Within WC, Zr4Sn2CN (P-3m1, #164) is found to have an enthalpy of formation of -1.15 eV/atom. Within rev-vdW-DF2, Ge2SnSe2Te (Imm2, #44) is found to have an average volume per atom of 27.2 Å3/atom. W2SeTe3 (P3m1, #156) (-2.4% biaxial strain in the (0001) plane, other dimensions held) was studied in PBE+D3(BJ) (remark: doubtful), where its mean electronic dielectric constant ε∞ equals 16.92 and its zero-frequency electronic refractive index (directional average) equals 4.113. Within PET-OMat-S (machine-learned potential), K4CuAlF8 (C2/m) (-2% biaxial strain in the (001) plane) is found to have an E_strained − E_unstrained of 3.319 meV per atom and an avg. in-plane stress (+ = tension) of -1.657 GPa. Mg2Cd2SeTe3 (Cm, #8) (-1.6% uniaxial strain along [001]) was studied in DFT (r2SCAN), where its longest Se bond length in the first coordination shell equals 2.695 Å and its average Poisson strain equals 0.529 %. Within DFT (PBE), WN (P6_3mc, #186) is found to have an electronic density of states near the Fermi level (within about 0.2 eV) of 0.700 states/eV per atom and an average Fermi velocity of 3.854 10⁵ m/s. Within HSE06@PBE, α-Cd3TeO6 (+3% biaxial strain in the (010) plane) is found to have a calculated smallest direct gap of 1.947 eV. BiSbS3 (C2/m) was studied in PBE+D3(BJ), where its density equals 5.910 g cm⁻³, its mean nearest-neighbor separation equals 2.571 Å, its cell length a equals 14.22 Å, its b-axis lattice constant equals 3.843 Å, its cell length c equals 8.796 Å and its conventional-cell β equals 93.60 °. AgLaO2 (I4_1/amd, #141) was studied in DFT (r2SCAN), where its average volume per atom equals 16.7 Å3/atom. Within DFT (LDA), HfZr2TiN4 (Imma) (Imma order with 46% unlike pairs) is found to have an electronic density of states near the Fermi level (within about 0.4 eV) of 0.366 states/eV per atom. Within PBE+D4, Mg3Zn5S7Se (P3m1) (remark: doubtful: it includes the strain energy of another functional's geometry) is found to have an enthalpy of formation of -1.10 eV/atom. tetragonal WSi2 (I4/mmm) was studied in DFT (PBEsol) (remark: doubtful: it includes the strain energy of another functional's geometry), where its enthalpy of formation equals -0.44 eV/atom. Experimentally, WSi2 (I4/mmm) has a formation enthalpy of -22.2 kcal/mol (298 K, listed as formation energy). Within MACE-MPA-0 (machine-learned potential), Mg6SeTe5 (Cmmm) (+2.4% biaxial strain in the (001) plane) is found to have an average volume per atom of 26.7 Å3/atom. In2GaAlO6 (R3) was studied in MACE-MPA-0 (machine-learned potential), where its enthalpy of formation equals -2.11 eV/atom. Within DFT (PBEsol), LiCuO (C2/c, #15) (at 2.5 GPa) is found to have an average volume per atom of 10.8 Å3/atom. Experimentally, LiCuO (I4/mmm) at ambient pressure has a volume of 11.50 Å³/atom (diffraction). ZrSnTe (P4/nmm, #129) was studied in PBE+D3(BJ), where its bulk modulus equals 92 GPa. InGaS2 (R3m, #160) was studied in PBE+D3(BJ), where its min. optical phonon freq. at Γ (imag. as negative) equals 56.22 cm⁻¹. Si2CN4 (Aea2, #41) (-1% biaxial strain in the (001) plane) was studied in DFT (PBE) (remark: doubtful), where its hole eff. mass (directional harmonic avg.) equals 2.005 m_0. Within DFT (PBEsol), Lu2ScAlO6 (I4/m, #87) is found to have an electron effective mass of 0.93 m_0. Within DFT (PBEsol), rock salt ScS is found to have an electronic density of states near the Fermi level (within about 0.2 eV) of 0.504 states/eV per atom, an average Fermi velocity of 7.559 10⁵ m/s, a GH of 60.97 GPa, a Young's modulus (Voigt–Reuss–Hill average) of 154.8 GPa, a single-crystal elastic constant C11 of 276.8 GPa and a single-crystal elastic constant C12 of 29.69 GPa. Cd2Mg3S4Te (R3m) was studied in PW91, where its electron effective mass equals 0.17 m_0. Within hybrid DFT (HSE06), an atomically thin sheet of WS2 is found to have a calculated energy gap of 2.48 eV. Within DFT (r2SCAN), Sr3Hf2SnO9 (P-3m1, #164) is found to have an electron effective mass of 0.54 m_0. anti-K2NiF4-type Ca4Sb2O (-0.8% biaxial strain in the (001) plane) was studied in CHGNet 0.3.0 (machine-learned potential), where its E_strained − E_unstrained equals 0.623 meV per atom and its avg. in-plane stress (+ = tension) equals -0.505 GPa.